In the lab, unstrained AuITe2 (Pmma) shows a volume of 30.24 Å³/atom (diffraction).
Task: estimate the DFT-PBE result for AuITe2 (Pmma, #51) ((001) biaxial strain, ε = +1.2%).
Answer: V/N 33 Å3/atom

Q: What does MACE-MPA-0 (machine-learned potential) give for Br2Cl4K2Os (Imm2, #44) (remark: without LO-TO splitting)?
A: The highest phonon wavenumber at q = 0 (without LO–TO splitting) is 307 cm⁻¹.

Task: estimate the DFT-PBE result for an atomically thin sheet of BGeTe (remark: doubtful: the gap is so narrow that the bands may be crossed or inverted).
Answer: calculated minimum direct band gap 0.264 eV

Task: estimate the DFT (LDA) result for Cd3MgTe6Zn2 (P3m1, #156).
Answer: calculated minimum direct band gap 0.694 eV

Q: What does MACE-MPA-0 (machine-learned potential) give for CoFe2Mn (Pmmm, #47) (-2.25% axial strain in the [100] direction)?
A: The V/N is 12 Å3/atom.

Q: What does HSE06@PBE give for an atomically thin sheet of OSb2Te2?
A: The CBM depth below vacuum is 3.5 eV.

Task: estimate the DFT (LDA) result for BrCs2I (P4/mmm, #123).
Answer: wavenumber of the lowest-lying optical phonon at the Brillouin zone centre (negative if imaginary) 50.27 cm⁻¹

Q: What does PBE+D3(BJ) give for ZrS2 (P42/nmc)?
A: The total energy with respect to the P21/c structure is 166.9 meV/atom.